crystal & symmetry & theory & remark & result & measured \\
\hline
A15 elemental tantalum & - & BEEF-vdW & - & volume 18.8 Å³ per atom & Ta (P-421m): volume = 18.34 Å³/atom (diffraction) \\
B1 carborundum & - & LDA & - & volume 8.1 Å³ per atom & SiC (R3m): volume = 10.33 Å³/atom (diffraction) \\
trigonal Ir2Cd3 intermetallic & P-3m1 & PBEsol & - & volume 18.9 Å³ per atom & - \\
Mg3Hf2ZrIr3In3 & Imm2 & PBEsol & doubtful & static permittivity 35.8 & - \\